DFT results

Formula & Space group & Case & Theory & Remark & Volume [Å³/atom] & experiment \\
\hline
lanthanum zinc molybdenum oxide La2ZnMoO6 & R-3, #148 & - & PBE & - & 13.0 & - \\
gallium aluminum arsenide Ga2AlAs3 & I-4m2, #119 & - & TPSS & - & 23.3 & - \\
villiaumite (sodium fluoride) & - & - & RPBE & - & 14.2 & volume = 12.49 Å³/atom (341 K, diffraction) \\
TiMoRu3Ir3 & P4mm & - & vdW-DF2 & - & 15.6 & - \\
Ta-Zr-Cu compound TaZrCu & I4mm, #107 & - & PBE & - & 17.7 & - \\
Ag-Cu-Ni-Sn compound AgCuNiSn & F-43m, #216 & - & WC & - & 14.9 & - \\
Sr2SO & P4/mmm, #123 & - & vdW-DF-C09 & - & 22.5 & - \\
aluminum telluride & P61, #169 & at 2 GPa & LDA & - & 28.5 & - \\
W2CSi & R-3m, #166 & - & PET-OMAD-S (machine-learned potential) & - & 12.5 & - \\
barium lead manganese oxide Ba3PbMn4O12 & P-3m1, #164 & - & PBE & not the ground state & 13.0 & - \\
thallium fluoride & Fm-3m, #225 & - & SevenNet-0 (machine-learned potential) & - & 22.7 & TlF (Pma2): volume = 21.63 Å³/atom (diffraction) \\
Na6CS & P-6m2 & - & LDA & - & 19.8 & - \\
barium magnesium manganese fluoride Ba2Mg2MnF10 & C2/m, #12 & - & PBE+U & - & 14.3 & - \\
rocksalt zirconium nitride & Fm-3m, #225 & - & PBEsol & - & 11.8 & volume = 11.99 Å³/atom (diffraction) \\
iron palladium & R-3m, #166 & - & PBE & - & 13.9 & - \\
ZnSnN2 & P21/c & - & r2SCAN & - & 14.2 & - \\